Simulation summary

[LDA] As3 In2 Na6 P1 [Cm, #8]: computed VBM–CBM gap = 0.5 eV
[GGA-PBEsol] Ba1 Ga1 Ni1 Zn1 [R3m, #160]: heat of formation = -0.3 eV per atom
[PET-OMAD-S (machine-learned potential)] In4Ga3P2As5 [R3m]: single-crystal elastic constant C44 = 25.29 GPa, Voigt-Reuss-Hill Poisson ratio ν_VRH = 0.290, Vickers hardness HV from an empirical formula = 4.373 GPa, longitudinal wave speed cL in a polycrystal = 4.333 km s⁻¹, isotropic aggregate VS = 2.354 km s⁻¹, θD from the mean sound velocity = 267.1 K
[HSE06] Al1 Cu1 Zn2 [I-4m2, #119]: bulk modulus K = 88 GPa
[GGA-PBEsol] LiMgInO3 [Imm2]: θD from the mean sound velocity = 603.8 K
[r2SCAN+rVV10] Cd1 S7 Zn6 [R3m, #160]: computed direct band gap = 2.059 eV
[r²SCAN] As1 Au1 Rb2 [Cmcm, #63] (remark: doubtful): ε(0) = 11
[r²SCAN] InGaY4N6 [Cm]: a = 11.93 angstrom, lattice parameter b = 3.800 angstrom, length of lattice vector c = 8.404 angstrom, calculated density = 5.445 g/cm^3, average nearest-neighbor distance ⟨dNN⟩ = 2.154 angstrom, β angle of the conventional unit cell = 92.11 degrees
[HSE06] LiAlS2 (lithium aluminum disulfide) [R-3m, #166]: average volume per atom = 19 Å³ per atom
[r²SCAN] Al1 Bi2 Ga1 [R3m, #160] (remark: metallic, and in good metals electrons carry most of the heat; the lattice part leaves out scattering by electrons, so may be too high): lowest zone-center optical phonon frequency (negative if imaginary) = 35.82 1/cm, average κL at 300 K = 18.34 W/(m K), lattice contribution to the thermal conductivity normal to the c axis at 300 K = 18.46 W/(m K), phonon thermal conductivity along the c-axis at 300 K = 18.10 W/(m K), average κL at 300 K (isotopically pure) = 18.42 W/(m K)
[DD-PBE0] ZrCuSiAs-type LaZnAsO: computed direct band gap = 1.189 eV [expt.: band gap 1.5 eV (tetragonal ZrCuSiAs-type, quoted from earlier work)]
[GGA-PBEsol] Hf4InB2P [P-6m2]: computed VBM–CBM gap = 0.0 eV
[HSE06] RbKNaP [P63mc] (remark: without LO-TO splitting): top zone-centre optical mode = 181 1/cm
[BLYP] orthorhombic stannous sulfide [Pnma, #62], +3% biaxial strain in the (100) plane (remark: doubtful: it relaxed to a cell whose proportions differ from the given one's by over 8%): average volume per atom = 33 Å³ per atom [expt.: unstrained SnS (Pnma): volume 24.19 Å³/atom (diffraction)]
[GGA-PBEsol] Ba2OsBiO6 [R-3] (remark: not the ground state): highest spin moment of any atom = 1.501 μ_B
[HSE06] GaVO4 (gallium orthovanadate) [I-4, #82], at 6 GPa: computed direct band gap = 5.019 eV